Calculated properties

In2 Sb1 Ti5 (space group I4/mcm) by r²SCAN+rVV10 → largest atomic moment 0.84 μB, magnetisation 0.00 T, size of the spin polarisation at Fermi level 0.00 %
orthorhombic MnAl6 by r²SCAN → largest atomic moment 1.63 μB, magnetisation 0.00 T, size of the spin polarisation at Fermi level 0.00 %
Ga4 Ge2 Mn3 (space group C2) by r²SCAN → largest atomic moment 3.33 μB, magnetisation 0.00 T, size of the spin polarisation at Fermi level 0.00 %, lead of parallel spins over the best other order -116 meV per magnetic atom
cubic perovskite RbUO3 by r²SCAN → largest atomic moment 0.93 μB, magnetisation 0.00 T, lead of parallel spins over the best other order -15 meV per magnetic atom [measured: ordered moment = 0.2 μB (for U, low-temperature neutron powder diffraction)]
LaMnRhSi2 (space group I-4m2) by r²SCAN → largest atomic moment 3.39 μB, magnetisation 0.00 T, size of the spin polarisation at Fermi level 0.00 %, lead of parallel spins over the best other order -64 meV per magnetic atom
Mn2 O6 Pb1 (space group P-31m) by r²SCAN+U → largest atomic moment 2.55 μB, magnetisation 0.00 T, lead of parallel spins over the best other order -1 meV per magnetic atom
Si3 Tb4 Zn1 (space group Pmm2) by r²SCAN (remark: 4f moments left out; the magnetic order is undecided) → largest atomic moment 0.13 μB, magnetisation 0.07 T, size of the spin polarisation at Fermi level 24 %
Zr3V4Fe2 (space group P-1) by PBEsol (remark: the magnetic order is undecided) → largest atomic moment 0.81 μB, magnetisation 0.03 T, size of the spin polarisation at Fermi level 8 %, lead of parallel spins over the best other order 0.0 meV per magnetic atom
Co1 Ga1 Zr1 (space group P-62m) by r²SCAN (remark: the magnetic order is undecided) → largest atomic moment 0.98 μB, magnetisation 0.07 T, size of the spin polarisation at Fermi level 6 %, lead of parallel spins over the best other order -27 meV per magnetic atom
Ir2 O6 Sr1 (space group P-31m) by r²SCAN (remark: the magnetic order is undecided) → largest atomic moment 0.73 μB, magnetisation 0.00 T
In1 La2 (space group P-6m2) by r²SCAN → largest atomic moment 0.34 μB, magnetisation 0.00 T, size of the spin polarisation at Fermi level 0.00 %, lead of parallel spins over the best other order -9 meV per magnetic atom
Mn2 Rh1 (space group I4/mmm) by r²SCAN → largest atomic moment 3.80 μB, magnetisation 0.00 T, size of the spin polarisation at Fermi level 0.00 %, lead of parallel spins over the best other order -275.5 meV per magnetic atom